Calculated properties

We ran HSE on Ag2In2SeS3 [C2] and found that its calculated energy band gap is 1.33 eV.
When Cu6ZnAl3 [P21/m, #11] is calculated with r²SCAN, the B0 is 141 GPa.
When BaSn3O4 [P-62c, #190] (temperature: 300, mass of: Ba, mass: 226.0) is calculated with Boltzmann equation in r2SCAN, with Ba's mass set to 226, the r2SCAN Boltzmann-transport lattice thermal conductivity κ_lat at 300 K, averaged over x, y and z, with the mass of one element artificially changed is 3.25 W/(m K), the phonon thermal conductivity κph in the highest-κ direction at 300 K, from the Boltzmann equation with r2SCAN and a modified mass for one element is 6.27 W/(m K), the smallest principal component of the lattice thermal conductivity tensor at 300 K from the Boltzmann transport equation with r²SCAN and a modified mass for one element is 1.73 W/(m K), the lattice thermal conductivity anisotropy κ_max/κ_min at 300 K with one element's mass changed (BTE, r2SCAN) is 3.62, the direction-averaged κL at 300 K without isotope scattering (r2SCAN phonon BTE, modified atomic mass for one element) is 3.28 W/(m K) and the mean fractional linewidth ⟨Γ/ω⟩ at T = 300 K from the phonon BTE (r2SCAN, one element assigned a different mass) is 2.73 %.
When Ho6ZnS4 [Cmcm, #63] is calculated with Meep, on r2SCAN, the WGP extinction ratio at 365 nm is 12.9 dB and the TM transmittance of the wire-grid polarizer at 365 nm is 61 %.
When CsAg3Te3 [C2/m, #12] is calculated with r²SCAN, the B0 is 21 GPa.
We ran r²SCAN on a (0 1 0)-oriented CsGdBeTe3 surface [Cmcm, #63] and found that its γ_surf is 0.23 J/m².
We ran G0W0 from r2SCAN on ErHSe [P-6m2, #187] (start: r²SCAN) (remark: 4f levels left out) and found that its smallest direct quasiparticle gap from G0W0 on top of r2SCAN is 3.33 eV and its Eg,dir − Eg (G0W0 on r2SCAN) is 0.62 eV.
In the lab, TaNi3 (I4/mmm) shows a volume of 12.26 Å³/atom (diffraction). We ran r²SCAN on D022 TaNi3 and found that its mean atomic volume is 12.0 Å^3/atom.